First-principles data

Within r²SCAN50, Ag2SiSe3 [P2_1/c, no. 14] (-3.6% strain along the [010] axis, no transverse cell relaxation) is found to have a calculated smallest direct gap of 4.536 eV.

Within PBEsol+U+SOC, BaSr2MgSi2O8 [P-3m1, no. 164] is found to have a calculated smallest direct gap of 4.994 eV.

Within DFT-HSE06, BaPbF6 [R-3m] (on the lattice of BaSnF6) is found to have a calculated smallest direct gap of 5.408 eV.

In experiments on Ga2AlN3 (alloy, P63mc), the band gap is 4.09 eV (film, photoluminescence peak). Within DFT-HSE06, Ga2AlN3 [Cmc2_1, no. 36] is found to have a calculated smallest direct gap of 4.019 eV.